{"formula": "Co1 Hf2 Si2", "sg": "C2/m", "case": "(010) face, 5.8 Å film", "xc": "HSE06", "WF [eV]": 4.21}
{"formula": "Al2 Nb2 Ti3", "sg": "R3̄m", "case": "(0001) face, 6.7 Å film", "xc": "r²SCAN", "nearest-neighbor distance averaged over all atoms [Å]": 2.623, "film thickness (nucleus to nucleus) [Å]": 5.215, "minimum atomic pair distance r_min [Å]": 2.607}
{"formula": "Hf3Pt2Se10", "sg": "C2/m", "case": "sheet, 2 layers", "xc": "r²SCAN+D3(BJ)", "directionally averaged hole effective mass (harmonic mean) [mₑ]": 0.426}
{"formula": "C6 Hf2 Nb3 Ta1", "sg": "P3̄m1", "case": "neutral Vac(Nb) (site 2 of 2), 48-atom cell", "xc": "HSE06", "N(E) within ~0.4 eV of E_F [states/eV per atom]": 0.226}
{"formula": "Cl1 Cs2 H1 O1", "case": "(010) surface slab, about 9 Å thick (on the ordered crystal's own axes), with Tl for the outermost Cs", "xc": "HISS", "computed smallest direct gap [eV]": 5.084}
{"formula": "Cd3 Hg2 S4 Se1", "sg": "I4̄m2", "case": "(100) face, 4.2 Å film", "xc": "HISS", "computed energy band gap [eV]": 2.62}
{"formula": "ZrCoGa2", "sg": "Cmcm", "xc": "GGA-PBEsol", "N(E) within ~0.2 eV of E_F [states/eV per atom]": 0.509, "Hill shear modulus [GPa]": 75.24, "Young's modulus E in the Hill approximation [GPa]": 193.7, "Voigt-Reuss-Hill Poisson ratio ν_VRH": 0.287, "longitudinal acoustic velocity (polycrystalline average) [km s⁻¹]": 5.595, "polycrystalline shear wave velocity [km s⁻¹]": 3.057}
{"formula": "Al1 Co2 Ge1", "sg": "P4/mmm", "case": "In(Ge), 1 in 8", "xc": "GGA-PBEsol", "remark": "doubtful: a reported test of magnetic order or of stability may not show what is said of it", "substitutional energy [eV]": 0.84}
{"formula": "Ga1 Ni1 Sn1", "sg": "F4̄3m", "case": "neutral Vac(Ni), 24-atom cell", "xc": "GGA-PBEsol", "N(E) within ~0.4 eV of E_F [states/eV per atom]": 0.378}
{"formula": "Nb2 Sb2 Ti1 Zr3", "sg": "I4mm", "xc": "WC", "remark": "doubtful: it includes the strain energy of another functional's geometry", "Ti₂NbSb–Zr₂NbSb mixing energy (P4/mmm endmembers as reference) [meV per atom]": 21.45}
{"formula": "Ag1 Al5 Co2 Cu2", "sg": "Cm", "xc": "PET-OMat-S (machine-learned potential)", "E_form [eV per atom]": -0.25}
{"formula": "Se6 Ta1 Te2 W3", "sg": "P6̄m2", "case": "Fe(W) (next to 3 Se and 3 Te), 1 in 9", "xc": "r²SCAN", "remark": "doubtful: it includes the strain energy of another functional's geometry", "substitutional energy [eV]": 1.79}
{"formula": "Co2 Cu1 Ni2", "sg": "P3̄m1", "xc": "r²SCAN", "net magnetization [μB per atom]": 0.97}
{"formula": "Co6 Nb1 Ta6", "sg": "R3̄m", "xc": "HSE06", "computed energy band gap [eV]": 0.00}
{"formula": "full-Heusler MnCo₂Si", "case": "Na(Si), 1 in 8", "xc": "r²SCAN-L", "remark": "doubtful: it includes the strain energy of another functional's geometry", "substitutional energy [eV]": 4.39}
{"formula": "CdHg4Se4Te", "sg": "I-4m2", "xc": "PET-OMat-S (machine-learned potential)", "bulk modulus [GPa]": 40}
{"formula": "Au6 Mg1 Zn5", "sg": "Immm", "xc": "SevenNet-l3i5 (machine-learned potential)", "remark": "doubtful: it relaxed to a cell whose proportions differ from the given one's by over 8%; without LO-TO splitting", "highest-frequency Γ mode without LO–TO splitting [cm-1]": 225}
{"formula": "PuTe (plutonium monotelluride)", "sg": "Fm3̄m", "xc": "PBEsol+SOC", "net magnetization [μB per atom]": 2.64}
{"formula": "Mg2Ag2In", "sg": "P4/mbm", "case": "(100) surface, 11.3 Å film", "xc": "r²SCAN+SOC", "WF [eV]": 3.75}
{"formula": "Ru1 Si2 Ta2", "sg": "C2/m", "case": "Ag(Ru), 1 in 6", "xc": "HSE06", "computed energy gap between occupied and unoccupied states [eV]": 0.000}
{"formula": "S3 Te1 Zn4", "sg": "R3m", "case": "(112̄0) face, 7.8 Å film", "xc": "GGA-PBEsol", "electron affinity [eV]": 3.59}
{"formula": "Br5 Sn2 Tl1", "sg": "Fmmm", "case": "In(Sn), 1 in 8", "xc": "r²SCAN", "a [Å]": 11.95, "b lattice parameter [Å]": 11.95, "lattice parameter c [Å]": 14.56, "mean distance between the dopant and its 8 nearest neighbours [Å]": 3.156, "relative change in volume per atom [%]": 0.335}
{"formula": "ZrS₂ (zirconium disulfide)", "sg": "P2₁/m", "case": "(100) face, 9.6 Å film", "lab value": "ZrS2 (P-3m1): ionisation energy 6.9 eV (single crystal, (001) face, photoemission threshold)", "xc": "r²SCAN", "valence band maximum below the vacuum level [eV]": 6.27}
{"formula": "ScZrSe", "sg": "P4/nmm", "case": "(110) surface, 10.7 Å film", "xc": "r²SCAN", "N(E) within ~0.2 eV of E_F [states/eV per atom]": 0.835}